| crystal | space group | system | functional | remark | result | observed |
|---|---|---|---|---|---|---|
| Mn3Al3SiGe2 | Amm2 | - | HSE06 | - | E_form 0.25 eV atom⁻¹ | - |
| Ge2SSe | R3m | - | LDA | - | near-Fermi-level density of states (DOS, window half-width ≈ 0.2 eV) 0.063 states/eV per atom; VRH shear modulus G 19.81 GPa; modulus of elasticity (Hill average) 51.90 GPa; elastic stiffness c11 82.87 GPa; elastic stiffness c12 35.64 GPa; elastic stiffness c13 31.15 GPa | - |
| L10 CoPt | P4/mmm | -2.25% (001) biaxial strain | PET-OMat-S (machine-learned potential) | - | strain energy 13.25 meV per atom; mean in-plane normal stress in the tension-positive convention -6.684 GPa | - |
| C4H10F4SiS2 | P21/c | - | HSE06+D3 | - | density ρ 1.775 g/cm^3; average distance from each atom to its closest neighbor 1.287 Å; unit-cell parameter a 7.089 Å; b 11.18 Å; cell length c 11.92 Å; β (conventional cell) 116.3 ° | - |
| Pt2AgAuGa4 | Pm | +1% biaxial strain in the (010) plane | PET-OMat-S (machine-learned potential) | - | volume per atom 17.4 Å³/atom | - |
| TaFe2 | Fd-3m | - | PBEsol | - | near-Fermi-level density of states (DOS, window half-width ≈ 0.2 eV) 1.375 states/eV per atom; spin polarisation near the Fermi level -14.90 %; VRH shear modulus G 113.1 GPa; modulus of elasticity (Hill average) 285.4 GPa; elastic stiffness c11 322.3 GPa; elastic stiffness c12 137.9 GPa | TaFe2 (P63/mmc): Young's modulus = 282 GPa (nanoindentation) |
| Li2MgCoN2 | R3m | - | PBEsol | not the ground state | calculated bandgap energy 0.00 eV | - |
| Cu2SnP2 | I-42d | - | PET-OMAD-S (machine-learned potential) | - | frequency of the lowest Γ-point optical mode (negative values denote imaginary frequencies) -87.71 1/cm | - |
| BaP2O6 | C2/c | - | rSCAN | - | calculated bandgap energy 5.97 eV | - |
| NiAgGe2 | P21/m | - | PBEsol | - | frequency of the lowest Γ-point optical mode (negative values denote imaginary frequencies) 47.64 1/cm | - |
| In4B2N3As3 | P3m1 | - | PBEsol | - | calculated bandgap energy 0.00 eV | - |
| SrPb3Ti4O12 | Amm2 | - | PBEsol | - | E_form -2.58 eV atom⁻¹ | - |
| LaIrGa2 | Cmcm | - | HSE06 | - | near-Fermi-level density of states (DOS, window half-width ≈ 0.2 eV) 0.490 states/eV per atom | - |
| BeMn3Te4 | P-4m2 | +0.75% uniaxial strain along [110] | PBEsol | - | calculated bandgap energy 0.67 eV | - |
| Ba2AuAg3Ge4 | P-4m2 | - | PBEsol | - | near-Fermi-level density of states (DOS, window half-width ≈ 0.2 eV) 0.484 states/eV per atom | - |
| V3Ag | Pm-3m | - | PBEsol | - | volume per atom 14.0 Å³/atom | - |